Simulation summary

Crystal, Space group, Case, Functional, Remark, Result, experimental value
AgGaSTe, "Cc, monoclinic", "indium replacing gallium (In(Ga)), 1 out of 8", optB88-vdW, doubtful: it includes the strain energy of another functional's geometry, energy of substitution 0.17 eV, -
ZrRuNiIn, F-43m, "Hf substituting for Zr, 1 in 8", DFT-r2SCAN, -, a-axis lattice constant 6.377 Å; average distance from the dopant site to its 8 nearest neighbors 2.745 Å; per-atom volume change ΔV/V0 -0.193 %, -
(010) BeHg₅Te₆ surface, "Cm, monoclinic", 6.7 Å slab, DFT-r2SCAN, -, mean nearest-neighbour distance 2.661 Å; slab thickness between the outermost nuclei 5.148 Å; minimum nearest-neighbour distance 2.465 Å, -
Ti₃MoC₃N, "R3m, rhombohedral", -, DFT-PBEsol, -, D(E) averaged from about 0.4 eV below to about 0.4 eV above EF 0.358 states/eV per atom, -
(001) AgCu₃In surface, "P1̄, triclinic", 12.1 Å slab, DFT-HSE06, -, work function φ 4.24 eV, -
Ti₂NbIn, "Fm3̄m, cubic", "zinc replacing indium (Zn(In)), 1 out of 8", r²SCAN+SOC, -, energy of substitution 0.49 eV, -
PtHg, -, "(110) slab, ~8 Å thick, outermost Hg replaced by Mn", DFT-PBEsol, -, net magnetization 1.19 Bohr magnetons per atom, -
(100) Y₅AuSe₄ surface, "I4/m, tetragonal", 9.0 Å slab, DFT-HSE06, doubtful: it includes the strain energy of another functional's geometry, E_surf 0.97 J/m^2, -
Sc₃Cu₂Zn₃, "P6̄2m, hexagonal", -, DFT-PBEsol, -, D(E) averaged from about 0.4 eV below to about 0.4 eV above EF 0.797 states/eV per atom, -
Cu₂ZrS₃, "P2₁/m, monoclinic", "2D form, 2L", rVV10, "doubtful: the cells may differ in a second way, such as a distortion that only some of them made, so their differences needn't come from the stated change", VBM depth below vacuum 5.29 eV, -
Mg3Y3Hg3TlIn2, Imm2, -, MVS, -, D(E) averaged from about 0.4 eV below to about 0.4 eV above EF 0.295 states/eV per atom, -
Zr6CoIn2, P-62m, "Sc substituting for Zr (13-fold site), 1 in 18", DFT-HSE06, -, energy of substitution -0.30 eV, -
FeCoPtNi, "R3m, rhombohedral", -, DFT-PBEsol, -, net magnetization 1.31 Bohr magnetons per atom, "Fe0.25Co0.25Ni0.25Pt0.25 (alloy, Fm-3m): saturation moment per atom 1.456 μB (50 K, isothermal magnetization curve)"
Cs2SnBrClI2, C2/m, -, TM, doubtful: it includes the strain energy of another functional's geometry, "energy of mixing ΔE_mix (reference states: Cs₂SnCl₂I₂ and Cs₂SnBr₂I₂, both in space group I4/mmm) 2.288 meV per atom", -
La4Au2Ag3, P-3m1, "neutral Au-on-La antisite (7-fold site), 36-atom cell, from the pure elements", AM05, doubtful: it includes the strain energy of another functional's geometry, formation enthalpy 0.48 eV, -
Y₃TaO₇, "P1̄, triclinic", "chlorine replacing oxygen (Cl(O)) (site 1 of 7), 1 out of 28", DD-r²SCANH, -, calculated max. energy gap near EF 3.829 eV; calculated energy separation between the highest filled and lowest empty states 2.776 eV; total magnetic moment per cell 1 μ_B; max. atomic spin moment ms 0.404 μ_B, -